First-principles data

Q: What does r²SCAN+rVV10 give for 1T'-molybdenum ditelluride?
A: The volume is 26.1 Å³ per atom.
In the lab, MoTe2 (P63/mmc) shows a volume of 24.96 Å³/atom (diffraction).

Task: estimate the r²SCAN+rVV10 result for RbBi2F7 (space group P1).
Answer: volume 17.0 Å³ per atom

Task: estimate the DFT-r2SCAN result for Na₂FeO₃ (space group C2/m, no. 12).
Answer: volume 10.8 Å³ per atom

Q: What does DFT-r2SCAN give for NaFe₂O₃F (space group Cm, no. 8)?
A: The volume is 11.4 Å³ per atom.

Q: What does DFT-r2SCAN give for RbTiO₂ (space group I4̄2d, no. 122)?
A: The volume is 17.3 Å³ per atom.

Task: estimate the DFT-PBE result for CsCrCl3 (space group Pm-3m).
Answer: volume 26.2 Å³ per atom
As measured, CsCrCl3 (P63mc) has a volume of 28.38 Å³/atom (diffraction).

Q: What does DFT-r2SCAN give for Rb₂SnTe₅ (space group I4/mcm, no. 140)?
A: The volume is 38.1 Å³ per atom.

Task: estimate the r²SCAN+rVV10 result for KBi2O3I (space group R3m).
Answer: volume 27.0 Å³ per atom

Task: estimate the r²SCAN+rVV10 result for Sr(IO₃)₂ (strontium iodate) (space group P3̄c1, no. 165).
Answer: volume 17.1 Å³ per atom
Measurements on Sr(IO3)2 (P-1) find a volume of 16.06 Å³/atom (296 K, diffraction).

Q: What does DFT-PBE give for KBO₂ (potassium metaborate) (space group R3, no. 146)?
A: The volume is 19.9 Å³ per atom.
In the lab, KBO2 (R-3c) shows a volume of 14.37 Å³/atom (diffraction).

Task: estimate the DFT-r2SCAN result for NaCrO(SO4) (space group C2/c).
Answer: volume 11.1 Å³ per atom

Q: What does DFT-r2SCAN give for Sr2HfSiO6 (space group Fm-3m)?
A: The volume is 11.6 Å³ per atom.

Task: estimate the r²SCAN+rVV10 result for LaMgAuSb₂ (space group P3m1, no. 156).
Answer: volume 27.6 Å³ per atom

Q: What does r²SCAN+U give for V₂O₃F₄ (space group C2/c, no. 15)?
A: The volume is 12.6 Å³ per atom.

Q: What does DFT-r2SCAN give for Cs2Tl7F9 (space group P3)?
A: The volume is 23.8 Å³ per atom.

Q: What does DFT-r2SCAN give for Nd₃Ru₄Os₂P₆ (space group I4̄m2, no. 119)?
A: The volume is 16.9 Å³ per atom.